We ran Boltzmann equation in PET-MAD, on a structure that the potential relaxed and DFT didn't on Rb2GeS3 (space group C2/m) (temperature: 300) and found that its Tr(κL)/3 at 300 K (BTE, ML interatomic potential) is 0.54 W/m·K, its lattice contribution to the thermal conductivity at 300 K, maximum over all directions (Boltzmann transport, machine-learnt potential) is 0.62 W/m·K, its min. principal κL (300 K, BTE, MLIP) is 0.43 W/m·K, its ratio of maximum to minimum directional lattice thermal conductivity at 300 K from the Boltzmann transport equation with a machine learning interatomic potential is 1.46, its mean lattice contribution to the thermal conductivity at 300 K with all elements monoisotopic (Boltzmann equation, machine-learnt potential) is 0.55 W/m·K and its MLIP-predicted mean relative line width of the phonon modes at 300 K from the Peierls-Boltzmann equation is 7.6 %. We ran r²SCAN on orthorhombic SmCrO₃ and found that its volumetric mass density is 7.36 g/cc and its energy relative to the most stable decomposition products is -98 meV per atom. When it is measured, the density is 7.352 g/cm³ (perovskite, from unit-cell volume). When RbPbF3 (space group R3m) is calculated with HSE06, the theoretical minimum direct band gap is 4.93 eV. When rock-salt ScS (space group Fm-3m) (compare: structure) is calculated with PBE against the same structure, the ΔE_PBE relative to the trial's reported lower-energy structure is 19 meV per atom. We ran the Bethe-Salpeter equation (on r²SCAN's bands) on GaSnO(BO₃) (space group Pmc2₁) (gap: G0W0) and found that its Eb^BSE (lowest singlet exciton) is 0.653 eV, its splitting between the lowest singlet and the lowest bright exciton is 215 meV, its energy spacing from the lowest singlet exciton (S1) to the first nondark one is 199 meV, its first bright exciton's total oscillator strength is 3.63 per nm³, its oscillator strength f of the lowest-energy bright exciton, maximized over light polarization is 10.9 per nm³ and its energy of the lowest singlet exciton relative to the lowest triplet is 549.1 meV. We ran r²SCAN on PbV2O6 (space group C2/m) and found that its average volume per atom is 15.3 Å3/atom. We ran r²SCAN on BaIrB (space group Cmce) and found that its total magnetic moment per atom is 0.00 Bohr magnetons per atom. When Ta₄N₅ (space group I4/m) is calculated with r²SCAN, the electrical resistivity of a square nanowire 8 nm wide at 300 K (r2SCAN) is 53.3 uOhm cm. When ZrTe₃ (space group P2₁/m) is calculated with r²SCAN, the volumetric mass density is 6.40 g/cc, the energy relative to the most stable decomposition products is 3 meV per atom, the cohesive energy (E_coh) is 3.95 eV/atom and the DOS at EF is 0.29 per eV per atom. When ZrTe3 (P21/m) is measured, the density is 6970 kg/m³. When CaSn₃ (space group Pm-3m) (compare: mixture) is calculated with PBEsol, the GGA-PBEsol atomic volume is 25.78 Å3/atom and the PBEsol formation enthalpy ΔHf at 0 K is -0.450 eV/atom. In experiments on CaSn3 (Pm-3m), the volume is 26.49 Å³/atom (diffraction) and the formation enthalpy is -43 kcal/mol (298 K). When Sc(CN2)F (space group C2/m) is calculated with HSE06 (remark: without LO-TO splitting), the highest optical phonon frequency at Γ is 2104 cm-1. When Ba(BH₄)Br (space group R3m) is calculated with r²SCAN+rVV10, the εs is 7.6. When SrZnSb₂ (space group I4/mmm) is calculated with a learned potential, on slabs that it relaxed and DFT didn't, the mean surface energy γ of the equilibrium morphology (slabs relaxed by ML force field, not by DFT) is 0.63 J/m^2, the area fraction of the dominant facet family in the Wulff shape (MLIP-relaxed slabs, no DFT relaxation) is 45 %, the equilibrium crystal shape (ECS) flatness (slabs relaxed by ML potential, not DFT) is 1.06, the elongation of the equilibrium crystal shape from slabs relaxed with a machine-learned potential rather than DFT is 1 and the ECS sphericity from MLFF-relaxed slabs without DFT relaxation is 0.93. We ran HSE06 on HgInF₄ (space group P-1) and found that its formation energy from the elements is -2.18 eV/atom. When Ho3Rh2Ge3 (space group Cmcm) is calculated with r²SCAN+rVV10, the max. plasma freq. is 3.89 eV and the maximum-to-median ratio of the three principal plasma frequencies is 1.5. We ran r²SCAN, of the electrons alone, at long wavelengths on K3VO4 (space group I-42m) and found that its n is 1.618 and its double refraction is 0.010.